First-principles data

| formula | space group | system | theory | average volume per atom [A^3/atom] | lab value |
|---|---|---|---|---|---|
| C4Hf3Zr3 | P3m1 | - | r2SCAN | 15.5 | - |
| As2PTlZn3 | P-6m2 | +1% isotropic strain within the (0001) plane | PET-OMat-S (machine-learned potential) | 22.6 | - |
| PbSSeSn | Pmm2 | uniaxial [001] strain of -4.5% | PBEsol | 25.9 | - |
| AsCa4O3Rb | P-6m2 | - | PET-OMat-S (machine-learned potential) | 25.1 | - |
| CHf2N | R-3m | - | PBE | 12.1 | - |
| LiCu3Al4O8 | C2 | - | SevenNet-l3i5 (machine-learned potential) | 11.7 | - |
| H6Na3O7P | R3 | - | MACE-MPA-0 (machine-learned potential) | 9.6 | - |
| Co3Ru2Si10 | I4/mmm | - | WC | 13.6 | - |
| LiNbO3 | R3 | ordered, space group R3, 43% unlike pairs | PBEsol | 11.4 | LiNbO3 (R3c): volume = 10.62 Å³/atom (diffraction) |
| WC-type NNb | - | -1% isotropic strain within the (0001) plane | PBE | 10.7 | unstrained NNb (P-6m2): volume = 10.44 Å³/atom (diffraction) |
| hexagonal close-packed Ni | - | - | ADP (force field) | 10.9 | Ni (Fm-3m): volume = 10.94 Å³/atom (diffraction) |
| F4RbSc | P4/mbm | - | PET-MAD-S 1.6 (machine-learned potential) | 16.9 | - |